Benchmark for EuCu2Sb2 (P4/nmm)

Lattice constant c
- expt.: 10.824 Å (XRD)
- calculated, PBE+U: 10.77 Å

Lattice constant a
- expt.: 4.504 Å (XRD)
- calculated, PBE+U: 4.592 Å